DFT results

- Fe4C [Pm-3m], no spin: DFT (LDA) (remark: doubtful) cell volume per atom 9.3 Å³/atom
- ZrHfCN [P4/mmm, #123]: DFT-PBEsol cell volume per atom 12.0 Å³/atom
- Ba2ZrSnO6 [P4/mmm]: SevenNet-l3i5+D3(BJ) (machine-learned potential) cell volume per atom 14.8 Å³/atom
- SnGe<sub>7</sub>Si<sub>4</sub> [P3m1, #156], +1% biaxial strain in the (0001) plane: GFN1-xTB (tight binding) cell volume per atom 24.5 Å³/atom
- CaF2-type cobalt disilicide, +1% biaxial strain in the (001) plane: DFT-PBEsol cell volume per atom 12.7 Å³/atom [measured: unstrained CoSi2 (Fm-3m): volume = 12.87 Å³/atom (diffraction)]
- Bi2Se [P-3m1], +1% biaxial strain in the (0001) plane: r²SCAN+D3(BJ) cell volume per atom 31.2 Å³/atom
- Co<sub>4</sub>Hf<sub>4</sub>Si<sub>7</sub> [I4/mmm, #139], -2% biaxial strain in the (001) plane: PET-MAD-S 1.6 (machine-learned potential) cell volume per atom 13.2 Å³/atom
- LuMn<sub>4</sub>Al<sub>8</sub> [I4/mmm, #139], at 4 GPa: DFT-PBE cell volume per atom 14.0 Å³/atom
- fluorite-type lanthanum dihydride [Fm-3m, #225]: PBE+D3(BJ) cell volume per atom 14.6 Å³/atom [measured: volume = 15.09 Å³/atom (diffraction)]
- Ba<sub>2</sub>LaNbO<sub>6</sub> [C2/m, #12], -1% biaxial strain in the (001) plane: PET-OMAD-S+D3(BJ) (machine-learned potential) cell volume per atom 15.6 Å³/atom [measured: unstrained Ba2LaNbO6 (C2/m): volume = 16.10 Å³/atom (diffraction)]
- trigonal selenium [P3<sub>2</sub>21, #154]: PET-MAD-S 1.6+D3(BJ) (machine-learned potential) (remark: doubtful: it relaxed to a cell whose proportions differ from the given one's by over 8%) cell volume per atom 27.6 Å³/atom [measured: volume = 26.10 Å³/atom (diffraction)]
- MgGa<sub>5</sub>P<sub>4</sub> [R3m, #160]: SevenNet-0 (machine-learned potential) cell volume per atom 22.3 Å³/atom